DFT results

Formula  Symmetry  experiment  Theory  Remark  ΔEf [eV atom⁻¹]
WMoCo6  P-6m2  -  SevenNet-l3i5 (machine-learned potential)  -  -0.12
gamma-TiAl  P4/mmm  formation enthalpy = -72.7 kJ/mol  DFT-PBEsol  -  -0.41
TiReSi  P-62m, no. 189  -  DFT-PBEsol  -  -0.78
NbS₂  P6₃/mmc, no. 194  NbS2 (phase not stated): formation enthalpy = -356 kJ/mol (298.15 K)  DFT (LDA)  doubtful: it includes the strain energy of another functional's geometry  -1.26
CaIn  I4/mmm, no. 139  -  DFT-PBEsol  -  -0.51
Zr3Ru2WSi3  Amm2  -  DFT-PBE  -  -0.84
NbWMo2  Cmmm  -  PET-OMat-S (machine-learned potential)  -  -0.05
In₄S₃  Pnnm, no. 58  -  DFT (LDA)  -  -0.50
CsCl-type MgPd  -  -  WC  doubtful: it includes the strain energy of another functional's geometry  -0.71
Y2Sc4AlGaN8  P1  -  DFT-PBEsol  -  -1.60
PbGe  F-43m  -  PET-OMAD-S (machine-learned potential)  -  0.27
wurtzite CdTe  P63mc  CdTe (ZnS type, F-43m): formation enthalpy = -24.33 kcal/mol (298 K)  PET-OMat-S (machine-learned potential)  -  -0.46